Simulation summary

TPSS gives the (110) surface of zinc-blende ZnSe (F-43m) (12.0 Å film) an electron affinity of 3.8 eV. As measured, the (110) surface of ZnSe (F-43m) has an electron affinity of 4.12 eV ((110) face, photoemission ionisation energy minus band gap).

PBE predicts that an ordered Ga₀.₅In₀.₅As₀.₅Sb₀.₅(112̄0) slab (P3m1) (6.6 Å thick film) has an electron affinity of 4.3 eV.

optB88-vdW gives a Mg₃P₂(101̄1) slab (P3̄m1) (12.5 Å thick film) an electron affinity of 4.5 eV.

BLYP gives an ordered YSc₀.₅In₀.₅N₂(100) slab (I4/mmm) (11.9 Å thick film) an electron affinity of 2.9 eV.

r²SCAN+rVV10 predicts that a two-dimensional structure of CdNiCl₄ (C2/m) (2-layer) has an electron affinity of 5.2 eV.

HSE06 gives a two-dimensional structure of 2H-SnS₂ (P3̄m1) (2-layer) an electron affinity of 5.0 eV. In the lab, SnS2 (P-3m1) shows an electron affinity of 4.16 eV (single crystal, 300 K, slight surface contamination, possible band bending, XPS and IPES).

RPBE+D3 predicts that the (110) surface of AlSb (F-43m) (10.9 Å film) has an electron affinity of 4.0 eV. In experiments on the (110) surface of AlSb (F-43m), the electron affinity is 3.65 eV (single crystal, (110) face, photoelectric threshold minus gap).

PBEsol gives a SnSi₂Ge₃(112̄0) slab (P3m1) (6.1 Å layer with hydrogen surface passivation) an electron affinity of 3.3 eV.

LDA predicts that a two-dimensional structure of alpha-SnO (1-layer slab) has an electron affinity of 2.7 eV. Experiment gives SnO (P4/nmm) an electron affinity of 3.8 eV (printed film about 4 nm thick, UPS).

HSE06 gives a two-dimensional structure of ordered InSe₀.₅S₀.₅ (P3̄m1) (1-layer slab) (remark: doubtful) an electron affinity of 4.3 eV.

r2SCAN gives a Sr₂TiSnO₆(100) slab (P4/mbm) (8.5 Å thick film) an electron affinity of 3.7 eV.

LDA predicts that an ordered Ga₀.₅Al₀.₅Sb(112̄0) slab (R3m) (8.7 Å thick film) has an electron affinity of 4.1 eV.

PBEsol gives a two-dimensional structure of ordered Hf₀.₅Zr₀.₅Se₀.₅S₁.₅ an electron affinity of 5.3 eV.

PBEsol+D3 gives a two-dimensional structure of SiH (P3̄m1) (1-layer slab) an electron affinity of 2.9 eV.

r2SCAN predicts that an InGa₂Sb₃(100) slab (I4̄m2) (4.4 Å thick film) has an electron affinity of 4.0 eV.

PBEsol predicts that a CuPt-ordered InP₀.₅As₀.₅(112̄0) slab (R3m) (6.3 Å thick film) has an electron affinity of 4.6 eV.

optB88-vdW gives a two-dimensional structure of In₄Ga₂TeSe₅ (Cm) (1-layer slab) (remark: doubtful) an electron affinity of 4.8 eV.

PBEsol+D3 predicts that a MgCdZnTe₃(112̄0) slab (P3m1) (4.5 Å thick film) has an electron affinity of 3.1 eV.

LDA predicts that a sheet of Sb4SSe3Te2 (Cm) (1 layer) (remark: doubtful) has an electron affinity of 5.0 eV.

r2SCAN predicts that the (11-20) surface of wurtzite MgTe (P63mc) (6.8 Å film) has an electron affinity of 2.8 eV.

r2SCAN gives a slab model of the (001) surface of RbF (roughly 11 Å in thickness, outermost Rb sites occupied by Ag) an electron affinity of 4.3 eV.

r2SCAN predicts that a (110) film of AlAs (about 8 Å thick) has an electron affinity of 4.2 eV.

r2SCAN predicts that a two-dimensional structure of ordered Cd₀.₅Zn₀.₅Cl₂ (C2/m) (1-layer slab) has an electron affinity of 3.5 eV.

PBE gives a slab model of the (111) surface of Cs₂GeCl₆ (roughly 11 Å in thickness, outermost Cs sites occupied by Ag) an electron affinity of 5.7 eV.